First-principles data

- ordered In0.5Al0.5P [P-4m2], -1.2% uniaxial strain along [100]: DFT-PBE cell volume per atom 23.3 A^3/atom
- C15 W2Zr: MACE-MPA-0 (machine-learned potential) cell volume per atom 18.8 A^3/atom; vs experiment: volume 18.51 Å³/atom (diffraction)
- γ-titanium aluminide, +1.5% biaxial strain in the (001) plane: DFT (r2SCAN) cell volume per atom 16.3 A^3/atom
- LaAuSn [P63mc]: DFT-PBE cell volume per atom 26.5 A^3/atom
- Nb2Si2C3 [I4/mmm]: optB88-vdW cell volume per atom 11.5 A^3/atom
- AlSb [F-43m], at 6 GPa: DFT-PBEsol cell volume per atom 26.8 A^3/atom; vs experiment: AlSb (F-43m) at ambient pressure: volume 28.86 Å³/atom (diffraction)
- Al2GaN3 [I4/mmm]: DFT-PBE cell volume per atom 9.0 A^3/atom
- Cu3Au-type Ir3Zr: revPBE cell volume per atom 15.9 A^3/atom; vs experiment: volume 15.29 Å³/atom (diffraction)
- LiZnP (lithium zinc phosphide) [F-43m]: DFT-PBEsol cell volume per atom 15.2 A^3/atom; vs experiment: volume 16.08 Å³/atom (diffraction)
- zinc-blende AlAs [F-43m]: DFT (r2SCAN) cell volume per atom 22.9 A^3/atom; vs experiment: volume 22.67 Å³/atom (diffraction)
- antiperovskite InLa3N [Pm-3m]: DFT-PBEsol cell volume per atom 26.0 A^3/atom; vs experiment: volume 26.96 Å³/atom (diffraction)
- hexagonal diamond Si [P63/mmc], +2% biaxial strain in the (0001) plane: PET-OMAD-S (machine-learned potential) cell volume per atom 20.7 A^3/atom; vs experiment: unstrained Si (Fd-3m): volume 20.02 Å³/atom (diffraction)
- AlNaGe [P4/nmm]: DFT (r2SCAN) cell volume per atom 21.1 A^3/atom; vs experiment: volume 21.46 Å³/atom (diffraction)
- ordered Hf0.5Ti0.5N [P4/nmm]: PET-MAD-S 1.6 (machine-learned potential) cell volume per atom 10.7 A^3/atom
- Ni3Pd [P63/mmc]: PET-OMat-S (machine-learned potential) cell volume per atom 12.0 A^3/atom
- ordered PbS0.5Te0.5 [R-3m]: DFT-PBE cell volume per atom 31.4 A^3/atom
- ordered Mg0.5Hg0.5S [P-4m2]: PET-MAD-S 1.6+D3(BJ) (machine-learned potential) cell volume per atom 23.9 A^3/atom
- ordered Sn0.25Si0.75 [P-4m2]: DFT-PBEsol cell volume per atom 23.2 A^3/atom
- NbTaN [P3m1]: DFT (r2SCAN) cell volume per atom 13.5 A^3/atom
- NaPF6 (sodium hexafluorophosphate) [Fm-3m], +4.5% biaxial strain in the (001) plane: DFT-PBEsol cell volume per atom 16.3 A^3/atom; vs experiment: unstrained NaPF6 (Fm-3m): volume 13.79 Å³/atom (diffraction)
- HfSiC2 [P3m1]: SevenNet-0 (machine-learned potential) cell volume per atom 12.9 A^3/atom
- rutile SnO2 [P42/mnm], -3% biaxial strain in the (001) plane: AM05+SOC cell volume per atom 11.8 A^3/atom; vs experiment: unstrained SnO2 (P42/mnm): volume 11.92 Å³/atom (diffraction)
- rock salt lead selenide [Fm-3m]: DFT-PBE cell volume per atom 30.0 A^3/atom; vs experiment: volume 28.71 Å³/atom (diffraction)
- Li2O (lithium oxide) [Fm-3m], -1% biaxial strain in the (001) plane: PBE+D3 cell volume per atom 7.8 A^3/atom; vs experiment: unstrained Li2O (Fm-3m): volume 8.19 Å³/atom (diffraction)
- zinc blende gallium phosphide, at 0.5 GPa: RPBE cell volume per atom 21.7 A^3/atom; vs experiment: GaP (F-43m) at ambient pressure: volume 20.24 Å³/atom (diffraction)
- PdIr [P4/mmm]: DFT-PBEsol cell volume per atom 14.2 A^3/atom
- Rb2CsI3 [P-3m1]: r2SCAN+D3(BJ) cell volume per atom 44.1 A^3/atom
- rock salt sodium fluoride [Fm-3m], +1% uniaxial strain along [111]: DFT-PBEsol cell volume per atom 12.6 A^3/atom; vs experiment: unstrained NaF (Fm-3m): volume 12.49 Å³/atom (341 K, diffraction)
- AlBP2 [P3m1], -1.5% uniaxial strain along [1-100]: DFT-PBEsol cell volume per atom 15.6 A^3/atom
- alpha-quartz silica, -0.5% biaxial strain in the (0001) plane: non-SCC DFTB (tight binding) cell volume per atom 12.2 A^3/atom; vs experiment: unstrained SiO2 (P3221): volume 12.56 Å³/atom (298 K, diffraction)
- TiTaAl2 [I4/mmm]: DFT (r2SCAN) cell volume per atom 16.2 A^3/atom
- rock salt sodium hydride, at 6 GPa: PET-OMAD-S (machine-learned potential) cell volume per atom 11.4 A^3/atom; vs experiment: NaH (Fm-3m) at ambient pressure: volume 14.53 Å³/atom (diffraction)